{"compound": "B2 PtSc", "method": "DFT (LDA)", "lattice constant a [Å]": 3.229, "expt.": "a = 3.268 Å (CsCl type)"}
{"compound": "CaC2-type lutetium dicarbide", "space_group": "I4/mmm", "method": "HSE06+D3", "lattice constant a [Å]": 3.529, "unit-cell edge length c [Å]": 5.990, "expt.": "a = 3.563, c = 5.964 Å (diffraction)"}
{"compound": "Rh3Nb", "space_group": "Pm-3m", "method": "r²SCAN+D3", "lattice constant a [Å]": 3.849, "expt.": "a = 3.865 Å (diffraction)"}
{"compound": "lithium triniobate", "space_group": "P2_1/c", "method": "RPBE", "lattice constant a [Å]": 7.694, "b [Å]": 5.104, "unit-cell edge length c [Å]": 15.717, "lattice parameter β [deg]": 106.46, "expt.": "a = 7.456 Å (powder X-ray diffraction, on the paper's own axes)"}
{"compound": "Ba5B3O9F", "space_group": "Pnma", "method": "DFT (PBE)", "lattice constant a [Å]": 7.730, "b [Å]": 15.036, "unit-cell edge length c [Å]": 10.349, "expt.": "a = 7.608, b = 14.83, c = 10.287 Å (293 K, diffraction, on the paper's own axes)"}
{"compound": "corundum-type V2O3", "space_group": "R-3c", "method": "BEEF-vdW", "lattice constant a [Å]": 4.952, "unit-cell edge length c [Å]": 14.277, "expt.": "a = 4.942, c = 14.016 Å (diffraction)"}
{"compound": "MgCu2-type Zn2Zr", "method": "LAK", "lattice constant a [Å]": 7.477, "expt.": "a = 7.397 Å (diffraction)"}
{"compound": "yttrium trichloride", "space_group": "C2/m", "method": "RPBE", "lattice constant a [Å]": 7.103, "b [Å]": 12.296, "unit-cell edge length c [Å]": 7.673, "lattice parameter β [deg]": 107.90, "expt.": "a = 6.92, b = 11.94, c = 6.44 Å (diffraction, on the paper's own axes)"}